First-principles data

At the r2SCAN level, Cd2K2F2BrCl3 (#6) shows an E_f of -2.00 eV/atom.

According to HSE06, LiPtLa2InMg3 (#8) has a theoretical band gap Eg of 0.00 eV.

According to LDA, trimagnesium dinitride(10-10) (#194) (9.0-Å-thick slab) has an ionization energy of 3.66 eV.

According to mTASK, Al5P3AsSb(11-20) (#160) (6.0-Å-thick slab) has a CBM depth below vacuum of 4.57 eV.

According to HSE06, PbMgP2 (#122) has a c44 of 36.90 GPa, a ν_VRH of 0.297, an isotropic aggregate VP of 4.434 km/s, a shear sound speed (polycrystalline) of 2.384 km/s and a ΘD (elastic) of 266.8 K.

At the PBEsol+DMFT level, NiLi2O3(010) (#12) (8.4-Å-thick slab) shows a maximum dynamically screened moment of a d shell in the paramagnetic state of 0.811 μB, a maximum instantaneous local moment of a d shell of 1.397 μB and a quasiparticle mass renormalisation of 3.069.

At the PBEsol level, BaMgAuGa2 (Imm2) shows an E_f of -0.52 eV/atom.

According to HSE06, lanthanum sulfofluoride(11-20) (#187) (8.2-Å-thick slab) has a theoretical band gap Eg of 2.95 eV. In the lab, bulk LaSF (tetragonal, PbFCl type, P4/nmm) shows an optical gap of 3.0 eV (diffuse reflectance).

According to LDA, PbK2SSe(010) (#11) (10.8-Å-thick slab) (remark: doubtful: it includes the strain energy of another functional's geometry) has a surface energy σ of 0.28 J m-2.

At the HISS+SOC level, the (10-10) surface of Nb2W3Mo4 (P-3m1) (7.7 Å film) shows a theoretical band gap Eg of 0.00 eV.

At the r2SCAN level, a neutral Te-on-S antisite (site 1 of 2) in Sn4S6SeTe (R3m) (24-atom cell) shows a theoretical E_LUMO − E_HOMO of 0.079 eV.

At the r2SCAN level, Ga3InN2As2 (#160) shows an E_f of -0.04 eV/atom.

At the MS0 level, iron replacing zinc (Fe_Zn) (site 3 of 4) in Zn2MgO3 (#38) (1 of 8 replaced) (remark: doubtful: it includes the strain energy of another functional's geometry) shows a substitution energy of 0.57 eV.

At the PBEsol level, a neutral missing copper atom (v_Cu) in Cu3La2Si (#194) (relative to the pure elements, supercell of 36 atoms) shows an energy of formation of 0.82 eV.

At the r2SCAN level, the (100) surface of VCoGe (Pnma) (14.9 Å film) shows a surface energy σ of 2.16 J m-2.

At the PBEsol level, the (001) surface of MgCo4Sn6 (I-42m) (14.0 Å film) shows a DOS near EF (about ±0.2 eV) of 0.567 states/eV per atom.

At the PBEsol level, RhNi3Al4 (P4/mmm) shows a DOS near EF (about ±0.2 eV) of 0.371 states/eV per atom, an arithmetic mean of the Voigt and Reuss shear moduli of 90.38 GPa, a VRH Young's modulus of 232.7 GPa, a c11 of 257.7 GPa, a c12 of 145.8 GPa and a c13 of 144.9 GPa.

At the HSE06 level, Ga2MnMo3C2(11-20) (#156) (4.5-Å-thick slab) (remark: doubtful: it includes the strain energy of another functional's geometry) shows a surface energy σ of 2.10 J m-2.

According to SOGGA, silicon replacing gallium (Si_Ga) (14-fold site) in Ga3CoSc (#221) (1 of 18 replaced) has a substitution energy of -0.14 eV.

According to PBEsol, Cd3Gd(10-10) (#194) (11.4-Å-thick slab) has a spin polarization near EF of -46.46 % and a maximum local spin moment of 7.054 μB.

At the HSE06 level, Al4Cu2Ni3Pt(11-20) (#156) (6.0-Å-thick slab) (remark: doubtful: it includes the strain energy of another functional's geometry) shows a surface energy σ of 1.54 J m-2.

According to LDA, a sheet of orthorhombic Sb2Se3 (Pnma) (1 layer) has an ionization energy of 5.50 eV. In experiments on Sb2Se3 (orthorhombic, Pbnm setting, Pnma), the ionisation energy is 5.13 eV ((100) face, XPS valence band edge and secondary electron cut-off).

At the r2SCAN level, a neutral Ga vacancy (site 5 of 5) in Ga5Al2P5As2 (Cm) (28-atom cell, from the pure elements) shows an energy of formation of 4.86 eV.

At the HSE06 level, a neutral missing selenium atom (v_Se) in ScSeS (#2) (relative to the pure elements, supercell of 36 atoms) (remark: doubtful: it includes the strain energy of another functional's geometry) shows an energy of formation of 0.13 eV.